[r2SCAN+U] double perovskite Ba2CoReO6: electron density of states mass = 5.8 m_e, effective density of conduction states at 300 K = 3.5e+20 per cm³, distance to the next conduction band of its spin = 0.05 eV, distance to the conduction bottom of the other spin = 0.26 eV, hole mass = 1.4 m_e, hole density of states mass = 7.5 m_e
[DFT-r2SCAN] LaAuGe [P63mc]: states at Fermi level with spin-orbit coupling = 0.18 per eV per atom
[DFT-HSE06] Na2NiH4 [I4/mmm]: theoretical least direct gap = 2.77 eV, theoretical band gap with spin-orbit coupling = 2.75 eV
[DFT-r2SCAN] ZnGa8Al2 [P4/mmm]: formation energy = 0.15 eV/atom
[r2SCAN+rVV10] C10H8Cl2Fe [C2/c]: volume = 10.4 Å³/atom [experiment: volume = 10.85 Å³/atom (173 K, diffraction)]
[DFT-r2SCAN] Cu2InSi [P21/m]: field gradient Vzz (Cu) = -3.49 ×10²¹ V/m², field gradient's asymmetry (Cu) = 0.89, quadrupole coupling size (Cu) = 18.6 MHz, highest NQR line (Cu) = 10.4 MHz, field gradient Vzz (In) = -4.18 ×10²¹ V/m², field gradient's asymmetry (In) = 0.19
[DFT-r2SCAN] V5CrFe4 [P4/mmm]: magnetisation = 0.25 T, spin polarisation at Fermi level = 16 %
[DFT-r2SCAN] HfPTe [Immm]: shear modulus = 52.2 GPa, Young's modulus = 128 GPa, Poisson ratio = 0.23, density = 8.23 g/cm³, hydrostatic bulk modulus = 77.2 GPa, universal anisotropy index = 0.71
[r2SCAN with spin–orbit coupling] BaWN3 [P1]: valence spin splitting = 8 meV, valence spin splitting coefficient α = 0.15 eV Å, conduction spin splitting = 110 meV, conduction spin splitting coefficient α = 0.53 eV Å
[DFT-r2SCAN] FeNi5Zn4 [P4/mmm]: electrons per atom (filled shells, Fe 3d) = 6.6, band centre from the Fermi level (filled shells, Fe 3d) = -3.61 eV, electrons per atom (filled shells, Ni 3d) = 9.0, band centre from the Fermi level (filled shells, Ni 3d) = -1.97 eV, electrons per atom (filled shells, Zn 3d) = 10, band centre from the Fermi level (filled shells, Zn 3d) = -7.46 eV
[DFT-r2SCAN] Ba6CuAg [P-31c]: mean Bader charge (Ba) = 0.59 e, mean Bader charge (Cu) = -1.78 e, mean Bader charge (Ag) = -1.75 e
[DFT-r2SCAN] CoIrGa2 [Fm-3m]: nearest neighbours (Co–Ga) = 2.57 Å, nearest neighbours (Ir–Ga) = 2.57 Å
[r2SCAN shifted to the HSE06 gap] Ba6O5Se [C2/m]: onset of direct absorption at 1 per μm = 3.33 eV, theoretical onset above band gap = 0.09 eV, onset of direct absorption at 10 per μm = 4.15 eV, direct absorption at 589 nm = 0.00 per μm, efficiency of an ideal solar cell 0.5 μm thick by direct absorption = 2.0 %
[DFT-r2SCAN] CsNb4Cl11 [Pmma]: electron effective mass = 3.90 m_e
[DFT-r2SCAN] La2ZnIn [P4/mmm]: width of hyperbolic range = 0.00 eV, mean interband ε2 from 800 to 2500 nm = 33
[r2SCAN+rVV10] AuGe2S2 [C2/m]: mean Bader basin volume (Au) = 22.5 Å³, mean Bader basin volume (Ge) = 14.8 Å³, mean Bader basin volume (S) = 26.5 Å³
[DFT-r2SCAN] LiCmTi2O6 [Pmc21]: electron density of states mass = 6.2 m_e, effective density of conduction states at 300 K = 3.9e+20 per cm³, distance to the next conduction band of its spin = 0.02 eV, hole mass = 7.6 m_e, hole density of states mass = 10 m_e, effective density of valence states at 300 K = 8.4e+20 per cm³
[DFT-r2SCAN] Ti5Pd4Pt [P4/mmm]: theoretical band gap = 0.00 eV
[DFT-r2SCAN] Sc4HfRu [P4/mmm]: unscreened plasma energy of free electrons = 2.64 eV, least unscreened plasma energy over polarisations = 1.76 eV, lowest plasmon = 13.32 eV, plasmonic quality −ε1/ε2 at 633 nm = 0.18, sunlight absorbed by an opaque piece = 44 %, daylight through a 10 nm film = 34 %
[r2SCAN+rVV10] LaBi3Te6 [P21/m]: electron mass (at 17° from a) = 0.27 m_e, electron mass (along b) = 1.2 m_e, electron mass (at 17° from the normal to the ab plane) = 1.2 m_e
[r2SCAN+U shifted to the HSE06 gap] YCoF6 [C2]: refractive index at 589 nm (at 16° from a) = 1.53, refractive index at 589 nm (at 18° from b) = 1.55, refractive index at 589 nm (at 24° from c) = 1.57
[r2SCAN+rVV10] C14H18Cl4 [P21/c]: electron mass (along a) = 1.3 m_e
[r2SCAN+U] MnSn2F11 [C2]: nearest neighbours (Mn–F) = 1.82 Å, nearest neighbours (Sn–F) = 1.89 Å
[r2SCAN+rVV10] Ba6Rh2AsI3 [C2/m]: electron effective mass = 1.50 m_e